intermetallic Pt6GaAl [P4/mmm], under 1.5 GPa pressure | MACE-MPA-0 (machine-learned potential) | volume per atom: 15 Å³/atom
vanadium hafnium niobium carbide VHf2NbC4 [Pmmm] | r²SCAN | volume per atom: 11 Å³/atom
PbTiO3 (lead titanium oxide) [Pm-3m], under 5 GPa pressure | SevenNet-l3i5 (machine-learned potential) | volume per atom: 12 Å³/atom; vs measured: PbTiO3 (P4mm) at ambient pressure: volume 12.66 Å³/atom (90 K, diffraction)
intermetallic Fe4CoNi2 [R-3m] | PET-OMat-S (machine-learned potential) | volume per atom: 11 Å³/atom
Ba2BiNbO6 [Pmm2] | SevenNet-l3i5 (machine-learned potential) | volume per atom: 18 Å³/atom
SnO2 (stannic oxide) [C2/c] | PET-OMAD-S (machine-learned potential) | volume per atom: 16 Å³/atom; vs measured: SnO2 (P42/mnm): volume 11.92 Å³/atom (diffraction)
wurtzite ZnS [P63mc], +2.25% uniaxial strain along [0001] | Stillinger-Weber (force field) | volume per atom: 20 Å³/atom; vs measured: unstrained ZnS (P63mc): volume 19.81 Å³/atom (diffraction)
Si4Ge3C [P-43m], uniaxially strained by +3% along [111] | GGA-PBE | volume per atom: 19 Å³/atom
SrPb2TeO6 [Fm-3m] | MACE-MPA-0 (machine-learned potential) | volume per atom: 16 Å³/atom
beta-quartz germanium oxide [P6222] | rigid-ion Morse (force field) | volume per atom: 17 Å³/atom; vs measured: GeO2 (P42/mnm): volume 9.20 Å³/atom (diffraction)
periclase (magnesia), under 6 GPa pressure | GGA-PBE | volume per atom: 9 Å³/atom; vs measured: MgO (Fm-3m) at ambient pressure: volume 9.34 Å³/atom (296 K, diffraction)
molybdenum titanium carbide MoTiC2 [P63mc], under 6 GPa pressure | GGA-PBE | volume per atom: 11 Å³/atom
SnGe3 [P3m1] | GFN1-xTB (tight binding) | volume per atom: 26 Å³/atom
Pb2SnSeTe2 [Cm] | MACE-MPA-0 (machine-learned potential) | volume per atom: 33 Å³/atom
TaSi2 (tantalum disilicide) [I4/mmm] | GGA-PBE | volume per atom: 15 Å³/atom; vs measured: TaSi2 (P6422): volume 14.47 Å³/atom (diffraction)
Cu4SbAs [P4mm], under biaxial strain of +1.5% in the (001) plane | PET-MAD-S 1.6 (machine-learned potential) | volume per atom: 15 Å³/atom
GaIn2Sb2As [P3m1] | MACE-MPA-0 (machine-learned potential) | volume per atom: 32 Å³/atom
intermetallic Pt5Ga3 [Cmmm], under 5 GPa pressure | GGA-PBE | volume per atom: 15 Å³/atom; vs measured: Pt5Ga3 (Cmmm) at ambient pressure: volume 14.74 Å³/atom (diffraction)
indium gallium oxide InGaO3 [Cm], uniaxially strained by -1.6% along [001] | GGA-PBEsol | volume per atom: 12 Å³/atom; vs measured: unstrained InGaO3 (P63/mmc): volume 11.42 Å³/atom (diffraction)
Cd3HgS3Se [Pm] | Stillinger-Weber (force field) | volume per atom: 26 Å³/atom
lead nickel oxide PbNi2O3 [Cmmm], under 4 GPa pressure | GGA-PBEsol (remark: doubtful) | volume per atom: 13 Å³/atom
magnesium cobalt tin sulfide MgCo2Sn2S2 [C2/m] | PET-OMat-S (machine-learned potential) | volume per atom: 18 Å³/atom
gallium indium nitride Ga2InN3 [R3] | r²SCAN | volume per atom: 13 Å³/atom
Sc3InN4 [Cmmm] | GGA-PBEsol | volume per atom: 12 Å³/atom